B2Fe2O5 in P-1 by revPBE -> atomic volume 10 A^3/atom
Cs2AgSbCl6 double perovskite in Fm-3m by r2SCAN0 -> atomic volume 31 A^3/atom; vs experimental value: volume = 30.32 Å³/atom (213 K, diffraction)
GdIn3 in Pm-3m by r2SCAN+rVV10 -> unit cell dimension a 4.602 Å; vs experimental value: a = 4.61 Å (AuCu3 type, X-ray diffraction)
orthorhombic CaZrO3 in Pnma by GGA-PBEsol -> ΔHf -3.4 eV per atom; vs experimental value: formation enthalpy = -1765.2 kJ/mol (298 K)
1T-Se2Zr in P-3m1, lattice parameters and atomic positions from r2SCAN+rVV10 by r2SCAN+rVV10 with independent particles and HSE06's gap, where absorption reaches 1 per μm (remark: by direct transitions alone, 0.89 eV above the indirect gap) -> calculated Eg,opt 1.86 eV; vs experimental value: band gap = 1.2 eV
CePt2 in Fd-3m by r2SCAN+D4 -> atomic volume 19 A^3/atom
double perovskite CaO6Sr2W in P21/c, with r2SCAN cell and atomic positions by B3LYP -> calculated band gap Eg 5.0 eV; vs experimental value: band gap = 3.51 eV (double perovskite, powder, optical gap quoted from earlier work)
ILi in Fm-3m by r2SCANh -> isotropic modulus of rigidity 13.5 GPa, isotropic modulus of elasticity E 33.3 GPa, isotropic Poisson ratio ν 0.231, C11 35.2 GPa, C12 13.3 GPa, C13 13.3 GPa; vs experimental value: shear modulus = 10.89 GPa (rock salt, single crystal, 295 K, Hill average of single-crystal constants, ultrasonic pulse), Young's modulus = 27.45 GPa (NaCl structure, polycrystal, 298 K, Voigt-Reuss-Hill average of single-crystal constants, from single-crystal elastic constants), Poisson's ratio = 0.262 (NaCl structure, polycrystal, 298 K, Voigt-Reuss-Hill average of single-crystal constants, from single-crystal elastic constants), C11 = 28.5 GPa (rock salt, single crystal), C12 = 14.21 GPa (NaCl type, single crystal, 295 K)
α-C2SiTi3 by MS2 -> unit cell dimension a 3.062 Å, length of lattice vector c 17.651 Å; vs experimental value: a = 3.058, c = 17.623 Å (diffraction)
orthorhombic perovskite GaNdO3 by r2SCAN+D3 -> longitudinal sound velocity 6.43 km s⁻¹, transverse sound speed cT 3.48 km s⁻¹, θD 511 K; vs experimental value: Debye temperature = 514.2 K (77 K, from elastic constants, ultrasonic elastic constants)
CdI2-type Br2Co by RPBE (remark: of the electrons alone, at long wavelengths) -> n 2.11, refractive index anisotropy (Δn) 0.778
benitoite-type BaO9Si3Ti by revPBE -> ΔHf -2.8 eV per atom
B12Ga3IK3S12Sm in P6322, with r2SCAN cell and atomic positions by mTASK (remark: 4f levels left out) -> calculated smallest valence-to-conduction band separation at the same k-point 3.65 eV; vs experimental value: optical gap = 2.35 eV (diffuse reflectance)
rock-salt MgS by MS2 -> ΔHf -1.6 eV per atom; vs experimental value: formation enthalpy = -346 kJ/mol (298.15 K)
Pd by BEEF-vdW -> isotropic modulus of rigidity 46.7 GPa, isotropic modulus of elasticity E 126 GPa, isotropic Poisson ratio ν 0.354, C11 180 GPa, C12 127 GPa, C13 127 GPa; vs experimental value: shear modulus = 44.1 GPa (polycrystal, 293 K), Young's modulus = 115 GPa (fcc, 293 K, static), Poisson's ratio = 0.385 (fcc), C11 = 227 GPa (fcc, 300 K), C12 = 175.2 GPa (280 K)
CoPS3 in C2/m by BLYP (remark: it relaxed far from the starting structure) -> atomic volume 39 A^3/atom
B1 BrRb by optB88-vdW -> C33 39.8 GPa, C44 3.5 GPa, C66 3.5 GPa; vs experimental value: C44 = 3.8 GPa (295 K)
cooperite (PtS) by HSE -> atomic volume 19 A^3/atom; vs experimental value: volume = 18.36 Å³/atom (diffraction)
C15 Bi2Cs by r2SCANh -> unit cell dimension a 9.774 Å; vs experimental value: a = 9.76 Å (C15 Cu2Mg type)
SrMn2As2 in P-3m1 by r²SCAN -> cohesion energy 3.73 eV per atom
monoclinic GaTe in C2/m by r2SCAN+D3 (remark: of the electrons alone, at long wavelengths) -> n 2.93, refractive index anisotropy (Δn) 0.372
huntite-type Al3B4O12Y by vdW-DF2 -> isotropic modulus of rigidity 86.2 GPa, isotropic modulus of elasticity E 223 GPa, isotropic Poisson ratio ν 0.293, C11 370 GPa, C12 180 GPa, C13 82.0 GPa; vs experimental value: C11 = 404.7 GPa (295 K, ultrasonic pulse-echo), C12 = 211.4 GPa (295 K, ultrasonic pulse-echo), C13 = 97.5 GPa (295 K, ultrasonic pulse-echo)
rhombohedral SbI3 in R-3 by r2SCAN0 -> atomic volume 47 A^3/atom; vs experimental value: volume = 42.20 Å³/atom (diffraction)
sursassite Al3H3Mn2O14Si3 by PBE0 -> isotropic modulus of rigidity 81.8 GPa, isotropic modulus of elasticity E 205 GPa, isotropic Poisson ratio ν 0.255, C11 221 GPa, C12 90.6 GPa, C13 83.4 GPa